r2SCAN+rVV10 gives Sr2Au2Sn intermetallic (P4/mbm) a ħω_p,a of 4.03 eV, a Drude plasma frequency for E ∥ b of 4.03 eV, a plasma frequency along the c axis of 5.13 eV and a maximum directional plasma frequency ωp,max of 5.13 eV.
DFT-HSE06 predicts that Cd2Zn2Te3Se (C2) has a calculated band gap of 1.76 eV.
Boltzmann equation in r2SCAN+rVV10 predicts that Al2GeTe (I-42d) has a κL anisotropy (max/min) at room temperature from the r²SCAN phonon BTE of 1.11, a minimum over directions of the lattice thermal conductivity κl at room temperature from r2SCAN Boltzmann transport of 21.68 W m⁻¹ K⁻¹, a mean phonon Γ/ω (r2SCAN+vdW, 300 K) of 0.7 % and a Tr(κL)/3 at room temperature from DFT (r2SCAN) and the Boltzmann transport equation of 23.31 W m⁻¹ K⁻¹.
DFT-r2SCAN predicts that the (210) facet of YAl intermetallic (Pm-3m) has a specific surface energy of 1.34 J/m^2.
DFT-r2SCAN gives the (100) facet of MgZrGa2 intermetallic (P4/mmm) a specific surface energy of 1.23 J/m^2.
r2SCAN+rVV10 predicts that the tantalum telluride Ta2Te (P4/nmm) has a second-highest principal plasma energy divided by the highest of 1, a solar absorption efficiency of a flat surface of 48 %, a T_vis (daylight, 10 nm thick film) of 22 %, a plasmonic quality factor −ε1/ε2 at 633 nm of 0.00, a reflectivity at 633 nm of 53 % and a polarised reflectance contrast ΔR at 633 nm of 5 points.
a learned potential, on a structure that the potential relaxed and DFT didn't predicts that Ho3NTe3 (Pnma) has a MLIP-relaxed volume (no DFT relaxation) of 27.90 Å³/atom, a MLIP formation energy (MLIP-relaxed structure, no DFT relaxation) of -1.676 eV atom⁻¹ and a MLIP energy above competing phases (MLIP-relaxed structure, no DFT relaxation) of 44 meV atom⁻¹.
DFT-r2SCAN predicts that Fe2SiS4 (Pnma) has a highest magnetic moment on any atom of 3.39 μB, a saturation magnetization of 0.00 T and a lowest energy among non-FM spin configurations, referenced to FM of -75 meV per magnetic atom.
DFT-r2SCAN predicts that CaLaMnTaO6 (Pc) has a cell volume per atom of 12.8 Å³/atom.
DFT-r2SCAN predicts that the (21-30) facet of tantalum nickel silicide Ta2Ni3Si (P63/mmc) has a specific surface energy of 2.81 J/m^2.
DFT-r2SCAN gives the lithium vanadium sulfide Li3VS4 (P-43m) a κL along a at room temperature (BTE, r2SCAN) of 2.53 W m⁻¹ K⁻¹, a lattice contribution to the thermal conductivity along b at room temperature (Boltzmann transport, r2SCAN meta-GGA) of 2.53 W m⁻¹ K⁻¹, a c-axis κ_lat at room temperature from first-principles Boltzmann transport (r²SCAN) of 2.53 W m⁻¹ K⁻¹, a Λ at κ_cum/κL = 0.5 (r2SCAN phonon BTE, 300 K) of 28.1 nm, a lattice contribution to the thermal conductivity at room temperature (directional average, single isotope per element, r2SCAN + BTE) of 2.54 W m⁻¹ K⁻¹ and a four-phonon (4ph) share of scattering among the phonons responsible for heat transport at room temperature from the Peierls–Boltzmann equation in r2SCAN of 38.7 %.
PET-MAD, by classical dynamics predicts that the yttrium hafnium nitride Y5Hf3N8 (R-3m) (temperature: 1600) has a mean linear thermal expansion coefficient from 300 to 1600 K by molecular dynamics with a universal interatomic potential of 10.2 ppm/K.
DFT-r2SCAN predicts that the (310) facet of thulium gallium nitride Tm3GaN (Pm-3m) has a work function φ of 3.37 eV.
DFT-r2SCAN predicts that the strontium silver germanide SrAgGe (P-6m2) has a Fermi velocity (RMS average) of 7.08 10⁵ m/s, a ħω_p,a of 3.66 eV, a Drude plasma frequency for E ∥ b of 3.66 eV and a plasma frequency along the c axis of 5.61 eV.
Boltzmann equation in r2SCAN+rVV10 predicts that the gallium telluride Ga2Te5 (I4/m) has a wave-like tunneling fraction of the lattice thermal conductivity at room temperature from the Boltzmann transport equation with r2SCAN of 1.52 %, a κL anisotropy (max/min) at room temperature from the r²SCAN phonon BTE of 1.68, a minimum over directions of the lattice thermal conductivity κl at room temperature from r2SCAN Boltzmann transport of 2.54 W m⁻¹ K⁻¹, an average phonon linewidth-to-frequency ratio at room temperature from the Boltzmann transport equation with r2SCAN of 1.16 %, a Tr(κL)/3 at room temperature from DFT (r2SCAN) and the Boltzmann transport equation of 3.12 W m⁻¹ K⁻¹ and an orientationally averaged lattice contribution to the thermal conductivity for a crystallite size of 20 nm at room temperature (vdW-corrected r2SCAN) of 1.08 W m⁻¹ K⁻¹.
DFT-r2SCAN predicts that TaMn3Ni12 intermetallic (P4/mmm) has a K0 of 196 GPa.
G0W0@r2SCAN gives the potassium beryllium selenide K2BeSe2 (Ibam) an onset energy of fast electron-initiated impact ionization (G0W0) of 7.99 eV, a calculated G0W0 band gap used for the impact ionization rates of 4.57 eV, a hole energy at the onset of rapid impact ionization from G₀W₀ of 11.4 eV and a G0W0 quasiparticle lifetime of electrons 15 eV above the conduction band minimum of 0.65 fs.
Boltzmann equation in the hybrid HSE06 predicts that the calcium aluminum oxide Ca3Al2O6 (I4/mmm) has a relative weight of the Wigner coherence term in κ_lat at room temperature (BTE with the HSE06 hybrid functional) of 12.08 %, a κph anisotropy ratio (max/min, 300 K, HSE06-BTE) of 1.84, a phonon thermal conductivity κph at room temperature in the direction of poorest heat conduction, calculated with HSE06 of 4.37 W m⁻¹ K⁻¹, an average fractional linewidth Γ/ω at room temperature from the HSE06 phonon BTE of 2.90 % and a mean phonon thermal conductivity at room temperature from Boltzmann transport with the HSE06 hybrid functional of 6.82 W m⁻¹ K⁻¹.
r2SCANh gives Ba2YNbO6 (Fm-3m) a calculated band gap of 4.38 eV. Experiment gives Ba2YNbO6 (Fm-3m) a band gap of 3.8 eV (powder, diffuse reflectance).
DFT-HSE06 gives the calcium silver tantalum oxide Ca2AgTaO6 (P21/m) a valence band complexity factor Nv*K* from HSE06 of 3.8, a mh* in the lightest direction (HSE06) of 0.62 m₀, a largest eigenvalue of the HSE06 hole effective mass tensor of 18.23 m₀, a minimum vertical separation between the two highest valence bands near the VBM (HSE06) of 0.00 eV, an assured valence-band Fermi surface complexity factor Nv*K* from HSE06 of 2.4 and an assured DOS mass md* for holes from HSE06 of 2.41 m₀.
r2SCAN+rVV10 gives Nb3Mo3AlSn intermetallic (R3) a K0 of 203 GPa.
r2SCAN+rVV10 predicts that the (111) facet of scandium hafnium oxide Sc3HfO (P4/mmm) has a work function φ of 3.91 eV.
DFT-r2SCAN predicts that V12AuGa3 intermetallic (Pmmm) has a modulus of elasticity in shear of 76 GPa and a Young's modulus of elasticity of 194 GPa.
r2SCAN+rVV10 predicts that the (310) facet of scandium telluride Sc5Te4 (I4/m) has a specific surface energy of 0.64 J/m^2.
DFT-HSE06 gives Ag2BeGeO4 (Pc) a calculated minimum vertical gap between the valence and conduction bands of 2.49 eV.
DFT-r2SCAN predicts that ScHf3Zr2 intermetallic (P-62m) has a density of 9.21 g/cc, a formation energy ΔEcp relative to the most competing phases of 13 meV atom⁻¹, an atomization energy per atom of 5.75 eV atom⁻¹ and a total density of states (TDOS) at EF of 0.61 per eV per atom.
r2SCANh gives SiSe (Cmc21) a net magnetization of 0.00 μ_B/atom.
DFT-r2SCAN gives the lanthanum nickel phosphide La2NiP (Cmcm) a lowest principal value of ρe-ph at room temperature from r2SCAN with any correction for spin-orbit interaction of 40.22 μΩ·cm.
G0W0@r2SCAN gives ZrS3 (P21/m) an onset energy of fast electron-initiated impact ionization (G0W0) of 5.99 eV, a calculated G0W0 band gap used for the impact ionization rates of 2.26 eV, a hole energy at the onset of rapid impact ionization from G₀W₀ of 4.3 eV and a G0W0 quasiparticle lifetime of electrons 15 eV above the conduction band minimum of 0.58 fs. In experiments on ZrS3 (P21/m), the optical gap is 2.17 eV (monoclinic, single crystal, optical transmission).
DFT-HSE06 predicts that the indium tin sulfide InSnS3 (P-31m) has a calculated minimum vertical gap between the valence and conduction bands of 1.85 eV.
DFT-r2SCAN gives ScPdIn intermetallic (P-62m) a ΔHf of -0.81 eV atom⁻¹.
DFT-r2SCAN gives Y2MgPd3 (P4/mmm) a cell volume per atom of 19.6 Å³/atom.